We ran HSE06 on TiSTe [P2/m, No. 10] and found that its calculated band gap is 0.00 eV.
When C6H8As2O4 [P2_1/c, No. 14] is calculated with vdW-DF3-opt2, the density of states within about 0.4 eV of the Fermi level is 0.036 states/eV per atom.
When Sr4CoAg3 [R-3m, No. 166] is calculated with r2SCAN (remark: not the ground state), the density is 5.218 g/cm³, the mean distance to the nearest neighbour is 3.327 Å, the lattice constant a is 5.484 Å, the lattice constant c is 26.87 Å and the mean distance from the Co site to its 8 nearest neighbours is 3.347 Å.
We ran vdW-DF-C09 on Cr3W6Re2 [C2/m, No. 12] and found that its density of states within about 0.4 eV of the Fermi level is 0.863 states/eV per atom.
When SiC [P3m1, No. 156] is calculated with HSE06, the volume is 10.3 Å³/atom. In experiments on SiC (51-layer polytype, R3m), the volume is 10.34 Å³/atom (diffraction).
When Sc2HfIn [P4/mmm, No. 123] is calculated with LAK, the volume is 23.8 Å³/atom.
We ran r2SCAN on Zr6N [P-31m, No. 162] and found that its lattice constant a is 5.685 Å, its lattice constant c is 5.181 Å, its density is 6.429 g/cm³, its mean distance to the nearest neighbour is 2.258 Å, its shortest distance from Zr to its first shell of neighbours is 2.258 Å and its longest distance from Zr to its first shell of neighbours is 2.258 Å.
We ran r2SCAN on Zr6RuS [P-1, No. 2] and found that its density of states within about 0.2 eV of the Fermi level is 0.567 states/eV per atom.